rhombohedral Bi$_{2}$Te$_{2}$Se (R$\bar{3}$m, no. 166); SevenNet-l3i5+D3(BJ) (machine-learned potential); volume 31.7 Å³ per atom
trigonal Zn3SSeTe (P3m1, No. 156); PET-OMat-S (machine-learned potential); volume 24.4 Å³ per atom
IrNiCu (P3m1); DFT (PBE); volume 12.8 Å³ per atom
In2GaAlSb4 (R3m); DFT (PBE); volume 33.3 Å³ per atom
trigonal MnFe$_{2}$ (P$\bar{3}$m1, no. 164); MACE-MPA-0 (machine-learned potential); volume 11.3 Å³ per atom
orthorhombic SiSn (Imm2, no. 44); DFT-LDA; volume 26.1 Å³ per atom
trigonal Pb$_{2}$STe (P3m1, no. 156); DFT (PBEsol); volume 29.8 Å³ per atom
Nb6AsP5 (Imm2); DFT (PBEsol); volume 15.8 Å³ per atom
monoclinic Ta$_{6}$Mo (C2/m, no. 12); DFT (PBEsol); volume 17.3 Å³ per atom
orthorhombic Pd$_{2}$InSb (Pmma, no. 51); DFT (PBE); volume 19.5 Å³ per atom
monoclinic Se (selenium) (C2, no. 5); PBE+D3(BJ); volume 24.5 Å³ per atom [experiment: Se (P21/c): volume = 28.47 Å³/atom (173 K, diffraction)]
Cs4HfZrIBr11 (Cm); DFT (PBEsol); volume 35.7 Å³ per atom
orthorhombic HfTiN$_{2}$ (Pmmn, no. 59); SevenNet-l3i5 (machine-learned potential); volume 10.7 Å³ per atom
orthorhombic IrRuNi$_{2}$Cu$_{4}$Al$_{8}$ (Immm, no. 71); DFT (PBE); volume 13.1 Å³ per atom
orthorhombic AuHO$_{2}$ (Pmn2$_{1}$, no. 31); MACE-MPA-0 (machine-learned potential); volume 10.2 Å³ per atom
trigonal Al$_{3}$BAs$_{4}$ (P3m1, no. 156); DFT (PBE); volume 21.2 Å³ per atom
YTaSe3S3 (Pm); PBE+D3(BJ); volume 21.2 Å³ per atom
rhombohedral MgZnSe$_{2}$ (R3m, no. 160); PBEsol+D3; volume 24.1 Å³ per atom
Si2GeC (P-4m2); DFT (PBEsol); volume 15.2 Å³ per atom
CsRbSnBr4Cl2 (I-4m2); SevenNet-0 (machine-learned potential); volume 36.6 Å³ per atom
orthorhombic Cd$_{2}$HgSeTe$_{2}$ (Imm2, no. 44); r2SCAN meta-GGA; volume 33.2 Å³ per atom
rhombohedral Sn$_{4}$As$_{3}$ (R$\bar{3}$m, no. 166); DFT (PBE); volume 26.7 Å³ per atom [experiment: volume = 24.76 Å³/atom (diffraction)]
tetragonal IrPtRh$_{2}$Ni$_{2}$Al$_{6}$ (I4mm, no. 107); MACE-MPA-0 (machine-learned potential); volume 13.2 Å³ per atom
hexagonal GeC (germanium carbide) (P6$_{3}$/mmc, no. 194); DFT-LDA; volume 15.3 Å³ per atom